{"formula": "Ga3CuAs2Te2", "sg": "P-4m2", "xc": "HSEsol", "E_form [eV atom⁻¹]": -0.41}
{"formula": "La2SrTe3", "sg": "C2/m", "xc": "r2SCAN+rVV10", "mass per unit volume [g/cm3]": 5.98, "signed distance to the hull of all other phases (positive above) [meV atom⁻¹]": 35, "cohesive energy per atom [eV atom⁻¹]": 4.84, "N(EF) [per eV per atom]": 0.51}
{"formula": "IrMo5V6", "sg": "Immm", "case": "(100) surface plane", "xc": "r2SCAN", "work function Φ [eV]": 4.64}
{"formula": "Sn2CdSb2", "sg": "R-3m", "xc": "r2SCAN+rVV10", "E_form [eV atom⁻¹]": 0.06}
{"formula": "AgP2", "sg": "P21/c", "xc": "HSE06", "calculated direct band gap [eV]": 1.34, "mass per unit volume [g/cm3]": 4.94, "signed distance to the hull of all other phases (positive above) [meV atom⁻¹]": 0, "observed": "density = 5.01 g/cm³"}
{"formula": "MgSnB2O6", "sg": "R-3", "case": "(10-17) surface plane", "xc": "r2SCAN", "surface energy [J/m²]": 1.14}
{"formula": "MnMg3O4", "sg": "R-3m", "xc": "r2SCAN+U", "compression modulus [GPa]": 164}
{"formula": "Nb4Na2O11", "sg": "R-3c", "xc": "HSE06, on the structure from r2SCANh", "high-frequency dielectric constant (HSE06)": 5.06}
{"formula": "HfNbInC", "sg": "P-3m1", "xc": "r2SCAN", "E_form [eV atom⁻¹]": -0.67}
{"formula": "thiospinel Co2NiS4", "xc": "r2SCAN", "root-mean-square Fermi speed ⟨v_F²⟩^(1/2) [10⁵ m/s]": 3.12, "ωp,a [eV]": 2.75, "b-axis plasma energy ħω_p [eV]": 2.75, "plasma frequency ωp along c [eV]": 2.75}
{"formula": "chalcopyrite CuGaTe2", "sg": "I-42d", "xc": "Boltzmann equation in r2SCAN+rVV10", "fraction of the phonon thermal conductivity carried by interband tunneling at 300 K (r2SCAN BTE) [%]": 1.21, "max/min LTC anisotropy at 300 K (DFT-r2SCAN + BTE)": 1.00, "lowest directional κL at 300 K (r2SCAN, phonon BTE) [W/mK]": 13.18, "average phonon linewidth-to-frequency ratio at 300 K from the Boltzmann transport equation with r2SCAN [%]": 0.98, "isotropically averaged lattice contribution to the thermal conductivity at 300 K (vdW-corrected r2SCAN) [W/mK]": 13.2, "observed": "thermal conductivity = 6.7 W/(m K) (300 K, less the electrons' part, lattice part)"}
{"formula": "Sn2SrBa2O7", "sg": "I4/mmm", "xc": "HSE06", "calculated band gap Eg [eV]": 3.81}